compound, space group, case, theory, remark, result, lab value
FeO, I4/mmm, -, GGA-PBEsol, not the ground state, mean density of states in a window of roughly ±0.4 eV centred on EF 1.260 states/eV per atom; Voigt–Reuss–Hill shear modulus 38.43 GPa; Young's modulus (Voigt–Reuss–Hill average) 107.5 GPa; largest atomic spin magnetic moment 3.460 μB; Voigt-Reuss-Hill Poisson ratio ν_VRH 0.398; longitudinal acoustic velocity (polycrystalline average) 6.070 km s⁻¹, "FeO (Fm-3m): ordered moment 4.03 μB (for Fe, for the composition Fe₀.₉₉O, at 8 K, by neutron diffraction, on a powder); FeO (cubic, Fm-3m): shear modulus 46.8 GPa (single crystal, isotropic average, zero-pressure intercept of linear fit below 4.7 GPa, GHz ultrasonic interferometry); FeO (rock salt, Fm-3m): longitudinal speed of sound 6.35 km/s (polycrystal)"
Rh8IrRuV2, C2/m, sheared by +3.6% between the [100] and [010] axes, r2SCAN meta-GGA, -, mean density of states in a window of roughly ±0.4 eV centred on EF 0.890 states/eV per atom; strain energy per atom 11.72 meV/atom; shear stress τ 7.831 GPa, -
Hf2NbTe6, P-31c, -, r2SCAN meta-GGA, -, mean density of states in a window of roughly ±0.4 eV centred on EF 0.512 states/eV per atom, -
CdSn2Se2Te, Cmc21, on the lattice of PbSn2Se2Te, DFT-LDA, -, mean density of states in a window of roughly ±0.4 eV centred on EF 0.222 states/eV per atom, -